We ran PBEsol on In3AlP4 (Cm) and found that its V/N is 24.0 Å3/atom.
We ran GFN1-xTB (tight binding) on IrNi7Si8 (Cm) (remark: doubtful: it relaxed to a cell whose proportions differ from the given one's by over 8%) and found that its V/N is 14.1 Å3/atom.
We ran revPBE on PbSnZr2O6 (P4/mmm) and found that its V/N is 14.8 Å3/atom.
We ran SevenNet-l3i5 (machine-learned potential) on HfSnO4 (Cmmm) (at a pressure of 8 GPa) and found that its V/N is 12.2 Å3/atom.
We ran PET-OMat-S (machine-learned potential) on FeTaO4 (iron orthotantalate) (P2_1/c) (uniaxial [100] strain of +2.4%) and found that its V/N is 11.6 Å3/atom.
When CrTiSiN (R3m) (ε_biax = -2% in the (0001) plane) is calculated with PBEsol, the V/N is 11.1 Å3/atom.
When Mg3Sb2 (trimagnesium diantimonide) (P-3m1) is calculated with PW91, the V/N is 27.0 Å3/atom. When it is measured, the volume is 26.18 Å³/atom (diffraction).
We ran GFN1-xTB (tight binding) on Mo2S3Se (P2_1/m) (remark: doubtful: it relaxed to a cell whose proportions differ from the given one's by over 8%) and found that its V/N is 18.5 Å3/atom.